First-principles data

Zr3Ni6Be2 (space group Im-3m), (211) surface, no spin | DFT-r2SCAN | E$_{surf}$: 2.38 J m⁻²
InAlN$_{2}$ (space group Pna2$_{1}$) | DFT-r2SCAN | compression modulus: 174 GPa
SrCa$_{3}$Zr$_{16}$C$_{12}$N$_{8}$ (space group R$\bar{3}$m) | DFT-r2SCAN | mean atomic volume: 13.3 Å³/atom
FeTi3TaO10 (space group Fdd2) | r2SCAN+U | enthalpy of formation: -3.00 eV per atom
SrCa$_{2}$GeI$_{2}$ (space group F222), (103) surface plane | the study of adsorption in HSE06+D4 (starting from r2SCAN+rVV10's structures) | CO adsorption energy (HSE06+D4): -0.87 eV
rhodium (Rh) (space group Fm$\bar{3}$m) | DFT-r2SCAN | mean atomic volume: 13.7 Å³/atom [experiment: volume = 13.75 Å³/atom (diffraction)]
HfGa$_{2}$Al (space group I4/mmm), (100) surface plane | DFT-r2SCAN | E$_{surf}$: 1.52 J m⁻²
YCu$_{3}$Al$_{4}$O$_{12}$ (space group Im$\bar{3}$), neutral O vacancy defect | DFT-r2SCAN | change in total cell magnetization due to one vacancy: 2 μ_B
lithium hexafluoroantimonate (LiSbF$_{6}$) (space group R$\bar{3}$) | DFT-r2SCAN | elastic shear modulus: 20 GPa | Young's modulus: 44 GPa
Nd6Mg23Si (space group Fm-3m) | DFT-r2SCAN | density: 3.17 g/cc | energy above the convex hull of competing phases: -8 meV atom⁻¹ | D(E$_{F}$): 0.61 per eV per atom
Sc$_{2}$Mo$_{3}$Si$_{4}$ (space group Pnma) | DFT-r2SCAN | elastic shear modulus: 110 GPa | Young's modulus: 274 GPa
CsSc$_{2}$S$_{3}$ (space group P$\bar{3}$m1) | DFT-PBEsol | compression modulus: 64 GPa
Hf$_{3}$Pt (space group Pm$\bar{3}$n), (221) surface plane | DFT-r2SCAN | vacuum work function: 3.60 eV
AlTiAsO$_{6}$ (space group P321) | DFT-HSE06 (remark: without LO-TO splitting) | highest-frequency Γ mode without LO–TO splitting: 848 cm⁻¹
La$_{3}$Co$_{4}$Si$_{3}$BI (space group Imm2) | DFT-r2SCAN (remark: the magnetic order is undecided) | net spin moment: 0.01 μ_B/atom
Ac$_{2}$ZnO$_{4}$ (space group P4$_{2}$/ncm) | DFT-HSE06 | net spin moment: 0.00 μ_B/atom
titanium arsenide (TiAs) (space group P6$_{3}$/mmc) | LAK | net spin moment: 0.00 μ_B/atom
β-yttrium disilicate | r2SCAN+rVV10 | enthalpy of formation: -3.55 eV per atom
Cu$_{3}$Ta$_{4}$O$_{12}$ (space group R32) | DFT-r2SCAN | enthalpy of formation: -2.37 eV per atom
L12 MnPt3 (space group Pm-3m), (111) surface | DFT-r2SCAN | E$_{surf}$: 1.79 J m⁻²
MgCdZn3O5 (space group P21/c) | DFT-HSE06 | mean atomic volume: 13.2 Å³/atom
TaNb3N5 (space group Cm) | DFT-PBEsol | compression modulus: 298 GPa
Mg$_{3}$In$_{4}$Al$_{3}$SnSbN$_{12}$ (space group P1) | DFT-r2SCAN | elastic shear modulus: 75 GPa | Young's modulus: 194 GPa
C11b niobium disilicide | DFT-r2SCAN | compression modulus: 180 GPa [experiment: NbSi2 (P6222): bulk modulus = 191.5 GPa (single crystal, resonant ultrasound spectroscopy)]
Mg$_{15}$AlTe$_{16}$ (space group C2/m) | DFT-HSE06 | calculated band gap including spin-orbit coupling: 2.88 eV
EuPt$_{2}$Si$_{2}$ (space group I4/mmm), (103) surface plane | DFT-r2SCAN | r2SCAN-calculated energy of nondissociative adsorption of CH$_{4}$: -0.21 eV
Cd$_{7}$TlP$_{16}$ (space group P1) | r2SCANh | mean atomic volume: 23.6 Å³/atom
ZnGaAlO$_{4}$ (space group Imma) | DFT-r2SCAN | calculated band gap E$_{g}$: 3.93 eV
Y$_{12}$O$_{12}$(CN$_{2}$)$_{4}$TeSe (space group P$\bar{3}$m1) | DFT-r2SCAN | compression modulus: 123 GPa
MnFeSi (space group P-62m), (30-32) surface | DFT-r2SCAN | E$_{surf}$: 2.06 J m⁻²
CsInW$_{2}$O$_{8}$ (space group P$\bar{3}$m1) | DFT-r2SCAN | compression modulus: 28 GPa
Cu$_{2}$Si$_{2}$O$_{5}$ (space group P2/c) | DFT-HSE06 | calculated E$_{g}$ (direct): 4.02 eV | density: 2.95 g/cc | energy above the convex hull of competing phases: 36 meV atom⁻¹